Formula & Space group & System & Method & Remark & Result & experiment \\
\hline
hafnium germanide Hf3Ge2 & P4/mbm, No. 127 & - & r2SCAN+rVV10 & - & V/N 19 Å^3/atom & - \\
praseodymium magnesium silicide Pr2MgSi2 & P4/mbm, No. 127 & - & r2SCAN meta-GGA & - & electrical resistivity of a square nanowire 8 nm wide at room temperature (r2SCAN) 60.7 μΩ cm & - \\
L12 FeNi3 & Pm-3m & (221) surface & r2SCAN meta-GGA & - & E_surf 2.5 J/m^2 & - \\
B4C & Cm, No. 8 & - & r2SCAN meta-GGA & - & ρ 2.54 g/cm^3; energy relative to competing phases -42 meV atom⁻¹; cohesive energy of the solid 6.60 eV/atom & B4C (boron carbide type, R-3m): density 2.52 g/cm³; B4C (rhombohedral, R-3m): cohesive energy 6.36 eV per atom (atomization energy from thermochemical data at 298 K) \\
Heusler Co2HfGa & - & - & r2SCAN meta-GGA & - & total magnetic moment per atom 0.0 μ_B/atom & saturation moment per atom 0.15 μB \\
calcium bismuth chromium oxide Ca2BiCrO6 & P21/c, No. 14 & - & r2SCAN+rVV10 & - & V/N 12 Å^3/atom & - \\
Gd2Ru2In & Immm & - & r2SCAN meta-GGA & - & ρ 9.64 g/cm^3; energy relative to competing phases 31 meV atom⁻¹; cohesive energy of the solid 4.98 eV/atom; density of states at the Fermi level 0.68 per eV per atom & - \\
Co2Al3 & I4/mmm & - & r2SCAN+rVV10 & - & V/N 12 Å^3/atom & - \\
iridium silicide Ir2Si3 & P63/mmc, No. 194 & (20-21) slab & r2SCAN meta-GGA & - & E_surf 1.5 J/m^2 & - \\
intermetallic Au4ZnIn2Sn3 & P3m1, No. 156 & - & r2SCAN meta-GGA & - & K0 80 GPa & - \\
intermetallic Ni3Pt4Al & I4/mmm, No. 139 & (110) slab, slab: large & r2SCAN meta-GGA & - & r2SCAN Ead(H2O) -0.78 eV; r2SCAN Ead(NH3) -1.29 eV; adsorption energy of H2O relative to that of NH3 at the r²SCAN level 0.51 eV & - \\
intermetallic LaHfPt & I4/mmm, No. 139 & point defect V_La× & r2SCAN meta-GGA & - & total magnetic moment difference (cell with one vacancy minus perfect cell) 0.00 μB & - \\
tin telluride SnTe3 & P21/m, No. 11 & - & optB86b-vdW & - & total magnetic moment per atom 0.0 μ_B/atom & - \\
scandium manganese germanide ScMn6Ge6 & P6/mmm, No. 191 & - & r2SCAN meta-GGA & - & crystal elongation from the Wulff construction 1.14; flatness of the Wulff polyhedron 1; average surface energy of the equilibrium crystal shape 1.495 J/m^2; 5 nm particle formation energy -0.121 eV/atom & - \\
iron gallium sulfide Fe2Ga2S5 & P-3m1, No. 164 & scheme: MBD-FI, parts: layers & HSE06+MBD-FI (on r2SCAN+rVV10's structures) & - & HSE06+MBD-FI exfoliation energy 10.9 meV/Å² & - \\
potassium barium tungsten oxide KBa7W8O32 & I-4, No. 82 & - & r2SCAN meta-GGA & - & G 22 GPa; modulus of elasticity 59 GPa & - \\
intermetallic Hf2NiAl3 & R-3m, No. 166 & (12-32) slab, without spin polarization & r2SCAN meta-GGA & - & work function φ 4.0 eV & - \\
Co2SbTe & P-6m2 & - & r2SCAN+rVV10 & - & E_f 0.0 eV/atom & - \\
CdC4N2H14Br4 & P21/c, No. 14 & - & r2SCAN+D4 & - & K0 20 GPa & - \\
zirconium titanium oxide Zr3TiO & Pm-3m, No. 221 & - & r2SCAN+rVV10 & - & total magnetic moment per atom 0.0 μ_B/atom & - \\
zirconium aluminum oxide Zr3AlO & Cmcm, No. 63 & (130) slab & r2SCAN meta-GGA & on (130), next to Al and Zr & r2SCAN dissociative adsorption energy of H2 (adjacent fragments) -1.99 eV & - \\
InAl2N3 & Cmc21 & - & HSE06 hybrid DFT & with a line 82% as strong at 444 cm⁻¹ & ω of the strongest Raman line (ω > 50 cm⁻¹, HSE06) 564 1/cm & - \\
bismuth scandium telluride BiScTe3 & R3m, No. 160 & - & rev-vdW-DF2 & - & E_f -0.7 eV/atom & - \\
AgHg2BSe4 & Pmn21, No. 31 & - & r2SCAN+rVV10 & - & V/N 24 Å^3/atom & - \\